Calculated properties

[r²SCAN+rVV10] lithium lead niobium oxide (Li2PbNb2O7) (space group I4/mmm, no. 139): ΔEf = -2.57 eV/atom
[PBEsol] potassium manganese arsenide (KMnAs) (space group P4/nmm, no. 129): cell volume per atom = 23.2 A^3/atom
[r²SCAN] CrAl3 intermetallic (space group Pm-3m, no. 221), in the CrIr3 lattice (remark: without LO-TO splitting): highest-frequency Γ mode without LO–TO splitting = 402 1/cm
[PBEsol] Pb2TiSiO6 (space group Fm-3m): static εr = 130.2
[LAK] Al2B3N3P2 (space group Cm, no. 8), at 5 gigapascals: hole effective mass (harmonic mean over directions) = 0.445 mₑ
[WC] Al2PAs (space group R3m, no. 160): hole effective mass (harmonic mean over directions) = 0.270 mₑ, G_Hill = 42.09 GPa, Young's modulus (Voigt–Reuss–Hill average) = 106.8 GPa, C11 = 141.5 GPa, C12 = 49.34 GPa
[PBEsol] Co11Pd3 intermetallic (space group P3m1, no. 156), ε_biax = +2.4% in the (0001) plane: total magnetic moment per atom = 1.43 μB/atom
[PBEsol] CoNi6Cu intermetallic (space group P4/mmm, no. 123), -0.8% uniaxial strain parallel to [001] (remark: doubtful): uniaxial stress (tension positive) = -1.453 GPa
[LDA] indium gold oxide (InAu3O2) (space group Pmma, no. 51), +2.25% uniaxial strain parallel to [001]: density of electronic states g(E) within roughly 0.4 eV on either side of the Fermi level = 0.192 states/eV per atom
[r²SCAN] Co2SSe (space group P4mm): density of electronic states g(E) within roughly 0.2 eV on either side of the Fermi level = 0.845 states/eV per atom, average Fermi velocity = 2.937 10⁵ m/s, spin polarization P close to the Fermi level = 50.34 %, maximum local spin moment = 0.449 μ_B
[PBE] PtNi2Fe3 intermetallic (space group P3m1, no. 156): density of electronic states g(E) within roughly 0.2 eV on either side of the Fermi level = 0.795 states/eV per atom, spin polarization P close to the Fermi level = -62.72 %, maximum local spin moment = 2.808 μ_B
[mBJ] KNaSbNbO6 (space group F-43m, no. 216), ε_biax = +1.5% in the (110) plane: calculated energy gap = 2.81 eV
[LDA] RhCoAl2 intermetallic (space group P4/mmm, no. 123), -0.75% uniaxial strain parallel to [100]: density of electronic states g(E) within roughly 0.2 eV on either side of the Fermi level = 0.385 states/eV per atom, average Fermi velocity = 3.689 10⁵ m/s
[PET-OMAD-S+D3(BJ) (machine-learned potential)] MgZn4S5 (space group R3m), +1% biaxial strain in the (0001) plane: cell volume per atom = 19.5 A^3/atom
[PBE+D3(BJ)] Sb2Te3 (space group Pnma, no. 62), ε_biax = +1% in the (100) plane (remark: doubtful): hole effective mass (harmonic mean over directions) = 0.631 mₑ; vs measured: unstrained Sb2Te3 (trigonal, R-3m): hole mass = 0.34 m_e (density-of-states)
[PBE+U] lithium strontium vanadium oxide (Li2SrV2O7) (space group Cmcm, no. 63): maximum local spin moment = 0.000 μ_B
[MACE-MPA-0 (machine-learned potential)] alpha-quartz SiO2, -1% uniaxial strain parallel to [0001]: total energy per atom referenced to zero strain = 0.374 meV per atom, uniaxial stress (tension positive) = -0.891 GPa
[r²SCAN] CdZn3S4 (space group P3m1): minimum optical phonon frequency ω_min at the Γ point (imaginary modes negative) = 42.06 1/cm
[r²SCAN] zirconium tantalum carbide (ZrTa5C6) (space group P-3m1, no. 164), -1% uniaxial strain parallel to [11-20]: lattice parameter a = 3.178 angstrom, c-axis lattice parameter = 15.63 angstrom, density = 13.05 g/cm^3, mean nearest-neighbor separation = 2.231 angstrom, min. C–1NN distance = 2.214 angstrom, first-shell C bond distance (max.) = 2.323 angstrom
[PET-OMAD-S (machine-learned potential)] potassium silver selenide (KAg3Se2) (space group C2/m, no. 12), ε_biax = +1.5% in the (010) plane: total energy per atom referenced to zero strain = 1.735 meV per atom, mean in-plane stress σ∥ (positive = tensile) = 0.798 GPa
[PBEsol] FePt intermetallic (space group R-3m, no. 166): density of electronic states g(E) within roughly 0.2 eV on either side of the Fermi level = 0.768 states/eV per atom, average Fermi velocity = 4.408 10⁵ m/s, spin polarization P close to the Fermi level = -50.40 %, maximum local spin moment = 2.842 μ_B; vs measured: FePt (CuAuI type, P4/mmm): ordered moment = 2.8 μB (for Fe, 300 K, ordered, moment parallel to c, neutron diffraction)
[LDA] CsCl-type HfCo (remark: doubtful): density of electronic states g(E) within roughly 0.2 eV on either side of the Fermi level = 1.046 states/eV per atom, average Fermi velocity = 4.166 10⁵ m/s
[PBE+D3(BJ)] Al4Se3S (space group P3m1, no. 156), in the Ga4Se3S lattice: bulk modulus K = 34 GPa
[r²SCAN] scandium aluminum nitride (Sc2AlN3) (space group P-3m1, no. 164), P3m1 configuration, 17% heteroatomic pairs: relative energy vs. the P-3m1 ordering with 33% heteroatomic pairs = 5.443 meV per atom
[HSE06] Sb2SeTe2, 2D sheet, isotropic in-plane strain of +1.5%: calculated energy gap = 1.05 eV
[PBEsol] zinc-blende CdS, +3% uniaxial strain parallel to [001]: total energy per atom referenced to zero strain = 1.860 meV per atom, uniaxial stress (tension positive) = 0.909 GPa
[PBEsol] 2H-CuAlO2 (space group P6_3/mmc, no. 194): minimum optical phonon frequency ω_min at the Γ point (imaginary modes negative) = 72.45 1/cm, mean electronic dielectric constant ε∞ = 5.652; vs measured: CuAlO2 (R-3m): electronic permittivity = 3.6 (single crystal, along c, refractive index from interference fringes)
[GW (G₀W₀@PBE)] wurtzite GaN: calculated energy gap = 2.83 eV; vs measured: band gap = 3.4 eV (wurtzite, at Γ)
[PBE] RePtNiGa intermetallic (space group F-43m, no. 216), in the MnPtNiGa lattice: density of electronic states g(E) within roughly 0.2 eV on either side of the Fermi level = 1.144 states/eV per atom, average Fermi velocity = 2.565 10⁵ m/s, maximum local spin moment = 0.000 μ_B
[PBE] indium gallium aluminum antimonide (InGaAl2Sb4) (space group P-42m, no. 111): density = 4.760 g/cm^3, mean nearest-neighbor separation = 2.725 angstrom, lattice parameter a = 6.330 angstrom, c-axis lattice parameter = 6.317 angstrom, Sb-site bond length averaged over the 4 nearest neighbours = 2.740 angstrom
[PET-OMat-S (machine-learned potential)] PtAg2Au3 intermetallic (space group P4mm, no. 99): minimum optical phonon frequency ω_min at the Γ point (imaginary modes negative) = 35.48 1/cm
[PBE] WSSe, 2D sheet (remark: doubtful): electron affinity = 3.32 eV